Simulation summary

HSE run on HfSeH2 (space group Pmn21) finished: formation energy = -0.87 eV atom⁻¹
HSE run on wolframite-type TaGaO4 (space group P2/c), +2.4% (001) biaxial strain finished: cell length a = 4.706 Å, lattice parameter b = 5.706 Å, lattice parameter c = 4.870 Å, calculated density = 7.991 g/cm3, average nearest-neighbor distance = 1.933 Å, shortest Ta–X distance (X in the first shell) = 1.906 Å [lab value: TaGaO4 (P2/c): a = 4.593, b = 5.569, c = 4.965 Å (298 K, synchrotron powder XRD, on the paper's own axes)]
r²SCAN run on Rh2Ni2Mg3In intermetallic (space group Fmmm) finished: cell volume per atom = 14.6 Å3/atom
GGA-PBEsol run on NbCo3Al2 intermetallic (space group P4/mmm) finished: formation energy = -0.46 eV atom⁻¹
GGA-PBEsol run on Hf3InB (space group Pm-3m) finished: formation energy = -0.39 eV atom⁻¹
HSE run on CaLaPb6 (space group Fm-3m) finished: average DOS within approximately ±0.4 eV of the Fermi level = 0.442 states/eV per atom
GGA-PBEsol run on beryllium cadmium sulfide BeCd4S5 (space group I-4m2) finished: average electron effective mass = 0.16 m0
HSE06+D3 run on TiClI3 (space group P63mc) finished: lowest zone-center optical phonon frequency (negative if imaginary) = 12.17 cm⁻¹
PET-MAD-S 1.6 (machine-learned potential) run on Ga3B2NP4 (space group R3m) finished: elastic modulus C44 = 79.63 GPa, Poisson's ratio (Voigt–Reuss–Hill average) = 0.219, empirically estimated Vickers hardness = 12.69 GPa, vL (polycrystal) = 7.513 km s⁻¹, S-wave velocity of the polycrystalline material = 4.507 km s⁻¹, elastic Debye temperature θD = 604.6 K
GGA-PBEsol run on Mg2GeO4 (space group Imma) finished: average electron effective mass = 0.32 m0
HSE run on scandium gallium nitride ScGa5N6 (space group P3m1), at the lattice parameters of ScAl5N6 finished: calculated minimum direct band gap = 3.852 eV
MGGAC run on tantalum platinum silicide TaPtSi (space group Pnma) finished: calculated energy gap = 0.00 eV
HSE run on MgCu3 intermetallic (space group I4/mmm) finished: calculated energy gap = 0.00 eV
r2SCAN+D3(BJ) run on In5GaSe3S3 (space group P3m1) (remark: without LO-TO splitting) finished: highest optical phonon frequency at Γ = 288 cm⁻¹
GGA-PBEsol run on Sr2OIBr (space group Ima2), +0.75% biaxial strain in the (100) plane (remark: without LO-TO splitting) finished: highest optical phonon frequency at Γ = 464 cm⁻¹
HSE06+D3 run on SiTe2 (space group Ibam) finished: highest Γ-point phonon frequency of the simulation cell = 429.1 cm⁻¹